Simulation summary

When AsP3Se6 (Cm) is calculated with HSE06+D3, the density is 4.619 g/cm³, the mean distance to the nearest neighbour is 2.317 Å, the lattice constant a is 13.04 Å, the lattice constant b is 3.572 Å, the lattice constant c is 10.61 Å and the β of the conventional cell is 110.9 °.

When Mn4Fe3CoAl4 (I4mm) is calculated with DFT (PBEsol), the density is 6.742 g/cm³, the mean distance to the nearest neighbour is 2.393 Å, the lattice constant a is 3.944 Å, the lattice constant c is 17.55 Å, the mean distance from Fe to its 8 nearest neighbours is 2.432 Å and the mean distance from Co to its 8 nearest neighbours is 2.424 Å.

When Sr5TaSb3O15 (P3m1) is calculated with hybrid DFT (HSE06), the density is 6.350 g/cm³, the mean distance to the nearest neighbour is 2.052 Å, the lattice constant a is 5.657 Å, the lattice constant c is 11.55 Å, the mean distance from Ta to its 3 nearest neighbours is 1.935 Å and the mean distance from Sb to its 3 nearest neighbours is 1.911 Å.

When monoclinic RaPtBr3Cl3 (No. 8) is calculated with hybrid DFT (HSE06), the density is 5.008 g/cm³, the mean distance to the nearest neighbour is 2.487 Å, the lattice constant a is 8.110 Å, the lattice constant b is 10.35 Å, the lattice constant c is 6.615 Å and the β of the conventional cell is 113.7 °.

When orthorhombic Fr2Sb2As (No. 69) is calculated with hybrid DFT (HSE06), the density is 5.116 g/cm³, the mean distance to the nearest neighbour is 3.156 Å, the lattice constant a is 10.20 Å, the lattice constant b is 11.32 Å, the lattice constant c is 17.20 Å and the mean distance from Sb to its 2 nearest neighbours is 2.671 Å.

We ran DFT (r2SCAN) on Mg2Hg2TeSe3 (Pm) and found that its density is 5.724 g/cm³, its mean distance to the nearest neighbour is 2.623 Å, its lattice constant a is 6.174 Å, its lattice constant b is 4.394 Å, its lattice constant c is 8.708 Å and its β of the conventional cell is 90.15 °.

When orthorhombic VCr3Fe10 (No. 38) is calculated with DFT (PBEsol), the density is 8.228 g/cm³, the mean distance to the nearest neighbour is 2.412 Å, the lattice constant a is 3.995 Å, the lattice constant b is 3.995 Å, the lattice constant c is 19.36 Å and the mean distance from Cr to its 8 nearest neighbours is 2.432 Å.

We ran DFT (PBEsol) on orthorhombic FePd2S2 (No. 72) and found that its density is 8.038 g/cm³, its mean distance to the nearest neighbour is 2.233 Å, its lattice constant a is 5.633 Å, its lattice constant b is 9.918 Å, its lattice constant c is 4.923 Å and its mean distance from S to its 7 nearest neighbours is 2.465 Å.

We ran DFT (PBEsol) on monoclinic Pb4TeSe3 (No. 12) and found that its density is 8.262 g/cm³, its mean distance to the nearest neighbour is 3.083 Å, its lattice constant a is 14.78 Å, its lattice constant b is 8.547 Å, its lattice constant c is 10.59 Å and its β of the conventional cell is 134.2 °.

When monoclinic Ti2ZrMoSe3S5 (No. 8) is calculated with r2SCAN+rVV10, the density is 4.454 g/cm³, the mean distance to the nearest neighbour is 2.474 Å, the lattice constant a is 11.92 Å, the lattice constant b is 7.006 Å, the lattice constant c is 6.074 Å and the β of the conventional cell is 90.94 °.

We ran DFT (r2SCAN) on Ta2Ir5RuSi4 (I4/mmm) and found that its density is 15.44 g/cm³, its mean distance to the nearest neighbour is 2.544 Å, its lattice constant a is 4.045 Å, its lattice constant c is 20.19 Å, its mean distance from Ru to its 13 nearest neighbours is 2.676 Å and its mean distance from Ir to its 13 nearest neighbours is 2.745 Å.

We ran DFT (PBEsol) on orthorhombic Cu8In (No. 71) and found that its density is 9.278 g/cm³, its mean distance to the nearest neighbour is 2.496 Å, its lattice constant a is 3.700 Å, its lattice constant b is 7.755 Å, its lattice constant c is 7.774 Å and its mean distance from Cu to its 12 nearest neighbours is 2.591 Å.

When monoclinic Be2HgZnTe2Se2 (No. 8) is calculated with DFT (r2SCAN), the density is 5.976 g/cm³, the mean distance to the nearest neighbour is 2.420 Å, the lattice constant a is 28.19 Å, the lattice constant b is 4.057 Å, the lattice constant c is 6.994 Å and the β of the conventional cell is 104.3 °.

We ran DFT (r2SCAN) on Cd4PdPtCu6 (R-3m) and found that its density is 10.31 g/cm³, its mean distance to the nearest neighbour is 2.628 Å, its lattice constant a is 4.919 Å, its lattice constant c is 26.10 Å and its mean distance from Cd to its 16 nearest neighbours is 2.999 Å.

When orthorhombic Mg2SeS (No. 42) is calculated with hybrid DFT (HSE06), the density is 2.166 g/cm³, the mean distance to the nearest neighbour is 2.441 Å, the lattice constant a is 10.96 Å, the lattice constant b is 11.40 Å, the lattice constant c is 7.831 Å and the mean distance from Se to its 4 nearest neighbours is 2.570 Å.

When triclinic RbK3Sn2I12 (No. 1) is calculated with DFT (r2SCAN), the density is 4.192 g/cm³, the mean distance to the nearest neighbour is 3.051 Å, the lattice constant a is 8.082 Å, the lattice constant b is 8.369 Å, the lattice constant c is 11.50 Å and the mean distance from K to its 8 nearest neighbours is 3.738 Å.

We ran DFT (r2SCAN) on tetragonal Mn10FeNiCo8 (No. 139) (remark: doubtful) and found that its density is 8.110 g/cm³, its mean distance to the nearest neighbour is 2.466 Å, its lattice constant a is 4.034 Å, its lattice constant c is 28.57 Å, its mean distance from Fe to its 8 nearest neighbours is 2.501 Å and its mean distance from Ni to its 8 nearest neighbours is 2.501 Å.

We ran hybrid DFT (HSE06) on Cs2K2Na4Te3Se (Pm) and found that its density is 3.386 g/cm³, its mean distance to the nearest neighbour is 3.256 Å, its lattice constant a is 9.851 Å, its lattice constant b is 5.102 Å, its lattice constant c is 9.880 Å and its β of the conventional cell is 117.5 °.

We ran DFT (PBEsol) on antiperovskite Sr3SnO (Pm-3m) and found that its density is 4.972 g/cm³, its mean distance to the nearest neighbour is 2.762 Å, its lattice constant a is 5.102 Å and its mean distance from Sn to its 12 nearest neighbours is 3.607 Å. Experimentally, it has a density of 4.78 g/cm³ (perovskite type) and a = 5.139 Å (cubic antiperovskite, single crystal, literature diffraction value).

When monoclinic Mg2Hg2STe3 (No. 6) is calculated with DFT (PBEsol), the density is 5.743 g/cm³, the mean distance to the nearest neighbour is 2.676 Å, the lattice constant a is 7.656 Å, the lattice constant b is 4.481 Å, the lattice constant c is 14.85 Å and the β of the conventional cell is 101.1 °.

We ran hybrid DFT (HSE06) on Zr4Pd4In2BiSb (I-4) and found that its density is 8.677 g/cm³, its mean distance to the nearest neighbour is 2.733 Å, its lattice constant a is 6.361 Å, its lattice constant c is 12.78 Å, its mean distance from Sb to its 4 nearest neighbours is 2.715 Å and its mean distance from Bi to its 4 nearest neighbours is 2.778 Å.

When rhombohedral BaSrSn2F12 (No. 166) is calculated with hybrid DFT (HSE06), the density is 4.858 g/cm³, the mean distance to the nearest neighbour is 2.070 Å, the lattice constant a is 7.435 Å, the lattice constant c is 14.79 Å, the mean distance from Ba to its 12 nearest neighbours is 2.906 Å and the mean distance from Sr to its 12 nearest neighbours is 2.760 Å.

We ran DFT (PBEsol) on tetragonal Fe2RhAu5Al4 (No. 139) and found that its density is 12.17 g/cm³, its mean distance to the nearest neighbour is 2.661 Å, its lattice constant a is 4.258 Å, its lattice constant c is 19.68 Å, its mean distance from Rh to its 8 nearest neighbours is 2.662 Å and its mean distance from Au to its 8 nearest neighbours is 2.693 Å.

We ran rev-vdW-DF2 on monoclinic Mg2AlGaTe2Se3 (No. 12) and found that its density is 4.551 g/cm³, its mean distance to the nearest neighbour is 2.609 Å, its lattice constant a is 34.02 Å, its lattice constant b is 4.028 Å, its lattice constant c is 6.933 Å and its β of the conventional cell is 101.7 °.

When orthorhombic MgHg2Hf3Ti3Ag3 (No. 35) is calculated with DFT (PBEsol), the density is 10.61 g/cm³, the mean distance to the nearest neighbour is 2.875 Å, the lattice constant a is 4.293 Å, the lattice constant b is 12.95 Å, the lattice constant c is 8.041 Å and the mean distance from Mg to its 12 nearest neighbours is 2.969 Å.

When orthorhombic Ta2CuCo3Al3 (No. 38) is calculated with DFT (r2SCAN), the density is 9.405 g/cm³, the mean distance to the nearest neighbour is 2.478 Å, the lattice constant a is 2.867 Å, the lattice constant b is 12.03 Å, the lattice constant c is 6.997 Å and the mean distance from Cu to its 13 nearest neighbours is 2.685 Å.

When Hf3Ti3CuTe2 (P-62m) is calculated with DFT (r2SCAN), the density is 9.488 g/cm³, the mean distance to the nearest neighbour is 2.747 Å, the lattice constant a is 7.429 Å, the lattice constant c is 3.654 Å, the mean distance from Hf to its 11 nearest neighbours is 3.008 Å and the mean distance from Ti to its 11 nearest neighbours is 3.073 Å.

We ran DFT (r2SCAN) on trigonal K2SrPbGe2O7 (No. 143) and found that its density is 4.459 g/cm³, its mean distance to the nearest neighbour is 1.977 Å, its lattice constant a is 5.792 Å, its lattice constant c is 8.078 Å, its mean distance from Pb to its 3 nearest neighbours is 2.221 Å and its mean distance from Sr to its 3 nearest neighbours is 2.323 Å.

When rhombohedral Pb4SO7 (No. 146) is calculated with DFT (r2SCAN), the density is 9.631 g/cm³, the mean distance to the nearest neighbour is 2.227 Å, the lattice constant a is 7.935 Å, the lattice constant c is 9.228 Å, the mean distance from O to its 3 nearest neighbours is 2.242 Å and the mean distance from S to its 3 nearest neighbours is 2.530 Å.

When Sc8In2AlGa (Imm2) is calculated with DFT (r2SCAN), the density is 4.324 g/cm³, the mean distance to the nearest neighbour is 2.911 Å, the lattice constant a is 4.944 Å, the lattice constant b is 12.45 Å, the lattice constant c is 8.559 Å and the mean distance from Al to its 11 nearest neighbours is 3.112 Å.

When orthorhombic Ag4Cd2SiGeS4Se4 (No. 38) is calculated with hybrid DFT (HSE06), the density is 5.085 g/cm³, the mean distance to the nearest neighbour is 2.364 Å, the lattice constant a is 8.001 Å, the lattice constant b is 8.209 Å, the lattice constant c is 11.94 Å and the mean distance from Si to its 4 nearest neighbours is 2.214 Å.

When Mg4TeS3O16 (P-43m) is calculated with DFT (r2SCAN), the density is 1.893 g/cm³, the mean distance to the nearest neighbour is 1.599 Å, the lattice constant a is 7.969 Å, the mean distance from S to its 4 nearest neighbours is 1.463 Å and the mean distance from Te to its 4 nearest neighbours is 1.784 Å.